C₇H₇BrO₄ [P-1]; SevenNet-0+D3(BJ) (machine-learned potential) (remark: without LO-TO splitting); ω_max(Γ) 3437 1/cm
silica (SiO₂) [P2₁/c]; DFT-PBEsol (remark: without LO-TO splitting); ω_max(Γ) 1235 1/cm; vs observed: SiO2 (rutile (stishovite), P42/mnm): highest zone-centre phonon = 967 cm⁻¹ (Raman scattering)
full-Heusler MnIr₂Si; SevenNet-0 (machine-learned potential) (remark: without LO-TO splitting); ω_max(Γ) 255 1/cm
MoRuGe [P-6m2]; DFT-PBEsol (remark: without LO-TO splitting); ω_max(Γ) 295 1/cm